Calculated properties

Task: estimate the revPBE+D3 result for cubic V3Si.
Answer: ΔE_f -0.57 eV per atom
In the lab, it shows a formation enthalpy of -154.9 kJ/mol (cubic).

Q: What does optB88-vdW give for Bi3(TeO6)(BO3) (P63)?
A: The ΔE_f is -1.61 eV per atom.

Task: estimate the B3LYP result for alpha-AlH3.
Answer: ΔE_f -0.16 eV per atom
Measurements on it find a formation enthalpy of -11.4 kJ/mol, or -0.0295 eV/atom (hexagonal, 298 K).

Q: What does DFT (PBE) give for skutterudite CoAs3?
A: The ΔE_f is -0.30 eV per atom.

Task: estimate the r2SCAN+D4 result for TaPt3 (P21/m).
Answer: ΔE_f -0.77 eV per atom

Q: What does r2SCAN+rVV10, corrected for spin-orbit coupling give for ReCl3 (R-3m)?
A: The ΔE_f is -0.90 eV per atom.
Experimentally, ReCl3 (R-3m) has a formation enthalpy of -263.6 kJ/mol (hexagonal, 298 K).

Q: What does DFT (PBEsol) give for Tl2TeBr6 (P4/mnc)?
A: The ΔE_f is -0.58 eV per atom.

Q: What does SCAN give for B2 RuGa (Pm-3m)?
A: The ΔE_f is -0.31 eV per atom.
In the lab, it shows a formation enthalpy of -70.8 kJ/mol (give or take 0.024, by direct synthesis calorimetry).

Q: What does OFR2 give for Na2SrGeS4 (R3c)?
A: The ΔE_f is -1.26 eV per atom.

Q: What does DFT (PBEsol) give for LiAlO2 (P41212)?
A: The ΔE_f is -2.75 eV per atom.
When LiAlO2 (P41212) is measured, the formation enthalpy is -1190 kJ/mol (298 K, Kubaschewski's thermochemical tables).

Q: What does vdW-DF3-opt2 give for MnP-type PdGe?
A: The ΔE_f is -0.46 eV per atom.

Task: estimate the SCAN result for CsSc(SeO3)2 (Pnma).
Answer: ΔE_f -1.94 eV per atom

Task: estimate the vdW-DF2 result for pyrite-type SiAs2 (Pa-3).
Answer: ΔE_f 0.26 eV per atom
Experimentally, SiAs2 (Pbam) has a formation enthalpy of -0.03835 eV/atom (298 K, direct synthesis drop calorimetry).

Task: estimate the BLYP result for FeGe2 (I4/mcm).
Answer: ΔE_f 0.16 eV per atom

Q: What does DFT (r2SCAN) give for wurtzite CdSe?
A: The ΔE_f is -0.77 eV per atom.
Experimentally, CdSe (P63mc) has a formation enthalpy of -140 kJ/mol (298 K, thermochemical tables).

Q: What does rVV10 give for MoPt (Pmma)?
A: The ΔE_f is -0.30 eV per atom.

Task: estimate the MS2 result for Ag2In2GeSe6 (Cc).
Answer: ΔE_f -0.33 eV per atom

Task: estimate the RPBE result for Pb7O4(BO3)Br3 (C2/c) (remark: it relaxed far from the starting structure).
Answer: ΔE_f -1.25 eV per atom

Task: estimate the revPBE+D3 result for YAu2 (I4/mmm).
Answer: ΔE_f -0.85 eV per atom
Experimentally, YAu2 (I4/mmm) has a formation enthalpy of -253.8 kJ/mol (high-temperature direct synthesis calorimetry).

Task: estimate the DFT (PBEsol) result for BiSeI (Pnma).
Answer: ΔE_f -0.42 eV per atom
Experiment gives it a formation enthalpy of -102.7 kJ/mol (powder, 298 K, EMF of concentration cells).

Q: What does revTPSS give for rock-salt LaS (Fm-3m)?
A: The ΔE_f is -2.27 eV per atom.
Measurements on it find a formation enthalpy of -2.363 eV/atom (298 K).

Q: What does vdW-DF-cx give for hexagonal MnPtGa?
A: The ΔE_f is -0.43 eV per atom.

Task: estimate the revPBE result for SrHI3O9 (P21/c) (remark: it relaxed far from the starting structure).
Answer: ΔE_f -0.69 eV per atom

Task: estimate the vdW-DF2 result for LuNiC2 (Amm2).
Answer: ΔE_f -0.26 eV per atom

Q: What does BLYP give for szomolnokite (FeSO4·H2O)?
A: The ΔE_f is -1.12 eV per atom.
When it is measured, the formation enthalpy is -1243 kJ/mol for FeH2SO5 (298.15 K, compiled experimental value).

Q: What does r2SCAN-L give for NaCl-type AgF?
A: The ΔE_f is -1.10 eV per atom.
Measurements on AgF (Fm-3m) find a formation enthalpy of -205 kJ/mol (at 298 K, from a thermochemical table).

Q: What does LAK give for PrNi5 (P6/mmm)?
A: The ΔE_f is -0.15 eV per atom.
When it is measured, the formation enthalpy is -161 kJ/mol (298 K, uses interpolated dissolution enthalpy for Pr, aluminium solution calorimetry).

Task: estimate the BEEF-vdW result for double perovskite Cs2TlAgBr6.
Answer: ΔE_f -1.08 eV per atom

Q: What does DFT (r2SCAN) give for B2 TiOs?
A: The ΔE_f is -0.82 eV per atom.

Task: estimate the DFT (r2SCAN) result for TlCr5Se8 (C2/m).
Answer: ΔE_f -0.82 eV per atom

Task: estimate the HSE06+D3 result for LaCu2 (P6/mmm).
Answer: ΔE_f -0.14 eV per atom

Task: estimate the revPBE+D3 result for SrMn2As2 (P-3m1).
Answer: ΔE_f -0.56 eV per atom